Calculated properties

We ran OFR2 on Ti5Ru (P4/mmm) and found that its mean atomic volume is 16 Å³ per atom. When SrAgO2 (C2/m) (ε_[001] = +1.2%, uniaxial) is calculated with DFT-PBEsol, the mean atomic volume is 15 Å³ per atom. When Sc4Se3O4 (Amm2) is calculated with DFT-HSE06, the mean atomic volume is 15 Å³ per atom. We ran PBEsol+D3(BJ) on NaTlS2 (P-6m2) and found that its mean atomic volume is 24 Å³ per atom. When SnZrCl6 (R-3) is calculated with PET-OMAD-S (machine-learned potential), the mean atomic volume is 27 Å³ per atom. We ran WC on WNb2Al9 (Fmmm) and found that its mean atomic volume is 15 Å³ per atom. We ran DFT (LDA) on Zr4InB2S (P-6m2) and found that its mean atomic volume is 17 Å³ per atom. When K3Lu3Se4S2 (C2/m) is calculated with DFT-PBEsol, the mean atomic volume is 26 Å³ per atom. We ran DFT-HSE06 on La2YO3 (P-3m1) (-1.2% biaxial strain in the (0001) plane) and found that its mean atomic volume is 16 Å³ per atom. When ZrNbW2Ge2 (P4mm) is calculated with PET-OMAD-S (machine-learned potential), the mean atomic volume is 17 Å³ per atom. When GaSbOS2 (P4/nmm) is calculated with r2SCAN+D3(BJ), the mean atomic volume is 18 Å³ per atom. When CuHg2GaS4 (I-4) is calculated with DFT (LDA), the mean atomic volume is 21 Å³ per atom. When YBiO4 (P2/c) is calculated with DFT-HSE06 (remark: doubtful: this method may have relaxed the cell to another structure than the given one), the mean atomic volume is 13 Å³ per atom. When PbSe2 (I4/mcm) is calculated with PET-OMAD-S (machine-learned potential), the mean atomic volume is 26 Å³ per atom. When ordered Ga0.4Al0.6P0.2Sb0.8 (R3m) is calculated with MACE-MPA-0 (machine-learned potential), the mean atomic volume is 28 Å³ per atom. We ran DFT-PBEsol on InS (Pnnm) (+1.6% isotropic strain within the (001) plane) (remark: doubtful: it relaxed to a cell whose proportions differ from the given one's by over 8%) and found that its mean atomic volume is 24 Å³ per atom. As measured, unstrained InS (Pnnm) has a volume of 23.29 Å³/atom (diffraction).